Computed values

Formula, Symmetry, Case, Theory, Remark, Volume [Å³/atom], measured
TiAu4, "I4/m, no. 87", -, optB88-vdW, -, 17.3, -
KCsAl2Si2, "P4mm, no. 99", -, SevenNet-0 (machine-learned potential), doubtful: it relaxed to a cell whose proportions differ from the given one's by over 8%, 31.9, -
SrZnO2, "R-3m, no. 166", +2% biaxial strain in the (10-10) plane, DFT-r2SCAN, -, 19.1, unstrained SrZnO2 (Pnma): volume = 13.90 Å³/atom (diffraction)
Rb2TiBr4I2, "C2/m, no. 12", -, DFT-HSE06, -, 37.8, -
CaCN2, "R-3m, no. 166", -, vdW-DF3-opt1, -, 14.2, volume = 14.54 Å³/atom (diffraction)
As2SSe2, "R-3m, no. 166", -, PET-OMAD-S+D3(BJ) (machine-learned potential), -, 20.3, -
Mo3Cr, "Immm, no. 71", +1% biaxial strain in the (001) plane, SevenNet-0 (machine-learned potential), doubtful: it relaxed to a cell whose proportions differ from the given one's by over 8%, 15.0, -
MgTl2SiTe4, "I-42m, no. 121", -3% uniaxial strain along [100], PET-OMat-S (machine-learned potential), -, 32.6, -
MgZnAl, "P-62m, no. 189", -, PET-OMAD-S (machine-learned potential), -, 17.5, -
BaMgB2O5, "C2, no. 5", -1% biaxial strain in the (100) plane, r²SCAN+D3(BJ), -, 12.7, -
Ag2Se3Mo3O16, "C2, no. 5", -, DFT-PBEsol, -, 13.8, -
YMn2Ga2C, "P4/mmm, no. 123", -2% uniaxial strain along [100], DFT-PBEsol, -, 13.4, -
HgZn3S2Se2, "Pm, no. 6", +2% uniaxial strain along [100], DFT-PBEsol, -, 22.4, -
Ge3Si5, "I-42m, no. 121", -, SCAN+rVV10, -, 20.7, -
Cu2CdGeTe4, "I-42m, no. 121", -, PET-OMAD-S (machine-learned potential), -, 28.1, -
Na2LiSb, "F-43m, no. 216", -, DFT-HSE06, -, 23.0, -
sphalerite-type CdSe, -, -2% biaxial strain in the (110) plane, DFT-HSE06, -, 28.4, unstrained CdSe (P63mc): volume = 28.05 Å³/atom (diffraction)
CsIF6, "R-3m, no. 166", -, SevenNet-l3i5 (machine-learned potential), -, 20.4, -
CaMn2Si2N, I4/mmm, -, MACE-MPA-0 (machine-learned potential), not the ground state, 14.0, -
ScPtNiIn, "I-4m2, no. 119", -, DFT-r2SCAN, -, 16.4, -
BaNiO3, P63mc, -, PET-OMat-S (machine-learned potential), -, 13.6, volume = 13.20 Å³/atom (diffraction)
NaPdPS4, "I4/mcm, no. 140", -, DFT-HSE06, -, 24.5, volume = 23.33 Å³/atom (diffraction)
Li3H3I2ClBr3, "Cm, no. 8", -0.5% biaxial strain in the (001) plane, AM05, -, 26.4, -
Cs2KRbAg2Sb2, "Pm, no. 6", -, PET-OMAD-S (machine-learned potential), -, 37.7, -